DFT results

Crystal & Space group & Method & Result & expt. \\
\hline
BaMgF4 (barium magnesium fluoride) & Cmc21 & r2SCAN0 & high-frequency dielectric constant ε_∞ 2.13 & - \\
CoGa3 intermetallic & P42/mnm & BEEF-vdW & enthalpy of formation -0.2 eV per atom & formation enthalpy = -118 kJ/mol (give or take 0.023, by high-temperature direct synthesis calorimetry) \\
gamma-Ge3N4 & Fd-3m & r²SCAN & elastic modulus C33 398 GPa; elastic modulus C44 240 GPa; elastic modulus C66 240 GPa & - \\
Ba2GdInTe5 (barium gadolinium indium telluride) & Cmc21 & BLYP & m_spin(Gd) 6.88 μ_B & - \\